{"formula": "Cs2FeTiO4", "sg": "C2, No. 5", "xc": "r2SCAN+U", "E_f [eV/atom]": -2.20}
{"formula": "BiCrO3", "sg": "Pna21", "xc": "r2SCAN+U", "E_f [eV/atom]": -1.85}
{"formula": "K2GeH6", "sg": "Fm-3m, No. 225", "xc": "HSE06", "theoretical VBM–CBM gap [eV]": 1.94}
{"formula": "RbLiBeF4", "sg": "P3, No. 143", "xc": "DD-r2SCANH with spin-orbit coupling", "theoretical VBM–CBM gap [eV]": 13.23}
{"formula": "HgI2", "sg": "R-3m", "xc": "r2SCAN+D4", "V/N [Å^3/atom]": 50.8, "lab value": "HgI2 (P42/nmc): volume 39.67 Å³/atom (200 K, diffraction)"}
{"formula": "LiNi2(PO4)2", "sg": "Amm2", "xc": "r2SCAN", "V/N [Å^3/atom]": 9.8}
{"formula": "Na2LiNiH6", "sg": "Fm-3m, No. 225", "xc": "r2SCAN", "V/N [Å^3/atom]": 8.8}
{"formula": "SrIr2P2", "sg": "P3_221, No. 154", "xc": "r2SCAN", "V/N [Å^3/atom]": 18.6}
{"formula": "Sc4MgZrSi4", "sg": "P4/m, No. 83", "xc": "r2SCAN", "V/N [Å^3/atom]": 19.0}
{"formula": "Pt4B3", "sg": "C2/m, No. 12", "xc": "r2SCAN", "mass per unit volume [g cm⁻³]": 16.20, "formation energy with respect to competing phases [meV per atom]": 124, "atomization energy per atom [eV/atom]": 6.02, "density of states at the Fermi energy [per eV per atom]": 0.33}
{"formula": "ZnVP2O7", "sg": "P2_1/c, No. 14", "xc": "r2SCAN+U", "rigidity modulus [GPa]": 60, "Young's modulus [GPa]": 156}
{"formula": "CsTe", "sg": "Immm, No. 71", "xc": "r2SCAN", "V/N [Å^3/atom]": 59.3}
{"formula": "MnFeRuSb", "sg": "F-43m", "xc": "r2SCAN", "bulk modulus [GPa]": 162}
{"formula": "YNiIn2", "sg": "Cmcm, No. 63", "xc": "r2SCAN+rVV10", "mass per unit volume [g cm⁻³]": 7.71, "formation energy with respect to competing phases [meV per atom]": -41, "atomization energy per atom [eV/atom]": 4.19, "density of states at the Fermi energy [per eV per atom]": 0.41}
{"formula": "fluorite-type SrF2 (111) surface", "xc": "r2SCAN", "surface energy σ [J/m^2]": 0.44, "lab value": "surface energy 0.356 J/m² (single crystal, (111) face, cleavage)"}
{"formula": "Zn2CrO4", "sg": "I-42d, No. 122", "xc": "r2SCAN+U", "magnetization M [μ_B/atom]": 0.00}
{"formula": "BiAlO4", "sg": "I41md", "xc": "r2SCAN", "rigidity modulus [GPa]": 90, "Young's modulus [GPa]": 230}
{"formula": "Zn2(AsO4)(OH)", "sg": "P-1", "xc": "r2SCAN+rVV10", "V/N [Å^3/atom]": 11.3, "lab value": "volume 11.64 Å³/atom (diffraction)"}
{"formula": "rock-salt NaCl", "sg": "Fm-3m", "xc": "PBE0", "theoretical direct band gap [eV]": 7.18, "mass per unit volume [g cm⁻³]": 2.15, "lab value": "band gap 9.0 eV (approximate value), density 2.163 g/cm³ (halite, at STP)"}
{"formula": "half-Heusler MgPtSb", "xc": "PBE", "V/N [Å^3/atom]": 21.4}
{"formula": "LuOF", "sg": "F-43m", "xc": "r2SCAN+rVV10", "E_f [eV/atom]": -4.14}
{"formula": "Tl2WSe4", "sg": "Pnma", "xc": "r2SCAN+rVV10", "V/N [Å^3/atom]": 30.4}
{"formula": "Na5Al4F17", "sg": "Immm, No. 71", "xc": "r2SCAN", "E_f [eV/atom]": -3.50}
{"formula": "CePt2B2", "sg": "Fddd, No. 70", "xc": "r2SCAN", "mass per unit volume [g cm⁻³]": 11.63, "formation energy with respect to competing phases [meV per atom]": 193, "atomization energy per atom [eV/atom]": 6.22, "density of states at the Fermi energy [per eV per atom]": 0.51}